{"formula": "ZnAl2SnO6", "sg": "R3, rhombohedral", "case": "R3 ordered phase, 23% dissimilar pairs", "xc": "DFT (r2SCAN)", "volume [Å^3/atom]": 9.9}
{"formula": "Cu2HgPbS4", "sg": "I-42m, tetragonal", "xc": "DFT-PBEsol", "electronic density of states near the Fermi level (within about 0.2 eV) [states/eV per atom]": 0.263}
{"formula": "BaPbTi2O6", "sg": "Amm2, orthorhombic", "case": "under uniaxial strain of +2.4% in the [010] direction", "xc": "DFT-PBEsol", "elastic strain energy [meV atom⁻¹]": 4.405, "uniaxial stress σ (positive in tension) [GPa]": 4.747}
{"formula": "Ca3V2O8", "sg": "C2/m, monoclinic", "xc": "DD-r²SCANH", "calculated bandgap [eV]": 6.15, "experiment": "Ca3V2O8 (R3c): optical gap 3.5 eV (fundamental absorption boundary, optical absorption)"}
{"formula": "Zr4N3", "sg": "R3m, rhombohedral", "case": "under biaxial strain of +0.8% in the (0001) plane", "xc": "DFT (r2SCAN)", "ε_zz (z normal to the (0001) plane) [%]": -0.519}
{"formula": "Ag6BiSbO8", "sg": "R3", "xc": "DFT (LDA)", "remark": "doubtful: it includes the strain energy of another functional's geometry", "E_f [eV per atom]": -0.62}
{"formula": "B2 CoGa", "sg": "Pm-3m, cubic", "case": "under uniaxial strain of +1.2% in the [001] direction", "xc": "r²SCAN-L", "remark": "doubtful: the average over energy may be far from the value at the Fermi level itself, and can even change the other way", "electronic density of states near the Fermi level (within about 0.2 eV) [states/eV per atom]": 0.656}
{"formula": "Ba5SnS6", "sg": "C2/m", "case": "-3% biaxial strain in the (100) plane", "xc": "AM05", "calculated lowest direct bandgap [eV]": 2.141}
{"formula": "Ba4BiTe2I", "sg": "I4/mmm", "xc": "PET-MAD-S 1.6 (machine-learned potential)", "elastic tensor component C44 [GPa]": 10.59, "ν (Hill average)": 0.241, "isotropic aggregate V_P [km/s]": 2.983, "isotropic aggregate V_S [km/s]": 1.743, "θ_D^el [K]": 162.0}
{"formula": "Fe3Pt2Pd", "sg": "Imma", "case": "spins alternating (110) planes", "xc": "DFT-PBEsol", "volume [Å^3/atom]": 13.2}
{"formula": "chalcopyrite MgSiAs2", "xc": "r²SCAN0", "calculated bandgap [eV]": 2.66, "experiment": "band gap 1.83 eV"}
{"formula": "BiNi8CuSn2", "sg": "P3m1, trigonal", "xc": "PET-OMat-S (machine-learned potential)", "volume [Å^3/atom]": 13.5}
{"formula": "CsRbZn2Bi2", "sg": "P4mm, tetragonal", "xc": "PET-MAD-S 1.6 (machine-learned potential)", "E_f [eV per atom]": -0.36}
{"formula": "ErTi2Ga4", "sg": "I4/mmm", "case": "+1% biaxial strain in the (001) plane", "xc": "DFT-PBEsol", "remark": "doubtful: the cell may not be fully relaxed", "length of lattice vector c [angstrom]": 5.301, "shortest Er nearest-neighbour distance [angstrom]": 2.889, "d_max from Er to its first coordination shell [angstrom]": 2.889, "ε_zz (z normal to the (001) plane) [%]": -1.216, "experiment": "unstrained ErTi2Ga4 (YbMo2Al4 type, I4/mmm): a = 6.706, c = 5.47 Å (powder diffraction)"}
{"formula": "Hf2CN4", "sg": "P-3m1, trigonal", "case": "under biaxial strain of +2% in the (0001) plane", "xc": "DFT (LDA)", "volume [Å^3/atom]": 12.1}
{"formula": "AgC2N3", "sg": "Pnma, orthorhombic", "case": "under biaxial strain of -1.5% in the (001) plane", "xc": "DFT-PBEsol", "calculated bandgap [eV]": 3.17}